First-principles data

tetragonal CsNaLiTaS4 (I-4)
functional: SCAN0
calculated direct band gap: 4.569 eV

hexagonal BN, +1.5% strain along the [1-100] axis, no transverse cell relaxation
functional: GFN1-xTB (tight binding)
calculated direct band gap: 3.974 eV
experiment: BN (hexagonal (layered), P63/mmc): smallest direct gap 6.42 eV (film, 300 K, photocurrent excitation spectroscopy)